Within PW91, fluorite-type SiO2 (space group Fm-3m) is found to have an atomic volume of 8 Å^3/atom. Experimentally, SiO2 (P3221) has a volume of 13.03 Å³/atom (diffraction).
Within DFT-PBE, MoW (space group Cmmm, no. 65) is found to have a density of states N(E) averaged over approximately E_F ± 0.2 eV of 0.539 states/eV per atom, an average v_F of 7.543 10⁵ m/s, a G_VRH of 132.1 GPa, a VRH-averaged elastic modulus E of 342.9 GPa, a total-energy difference E − E_Cmme of -3.51 meV/atom and a Poisson's ratio from the Hill-averaged bulk and shear moduli of 0.298.
Within DFT (LDA), Ge3SiO8 (space group Immm) (-2.4% uniaxial strain along [100]) is found to have an effective mass of electrons of 0.33 m_0.
Within DFT-PBE, BNbC2 (space group R3m, no. 160) is found to have a formation energy per atom of 0.5 eV per atom.
Within DFT-PBEsol, Na5LiSe6 (space group Amm2) is found to have an atomic volume of 24 Å^3/atom.
Zn3MgS2Se2 (space group Cm, no. 8) was studied in PET-OMAD-S (machine-learned potential), where its atomic volume equals 22 Å^3/atom.
Within DFT (LDA), a two-dimensional structure of ZnHgBr4 is found to have an ionization potential (IP) of 6.9 eV.
Bi2GaIn (space group P3m1, no. 156) was studied in DFT-PBEsol, where its density of states N(E) averaged over approximately E_F ± 0.2 eV equals 0.098 states/eV per atom.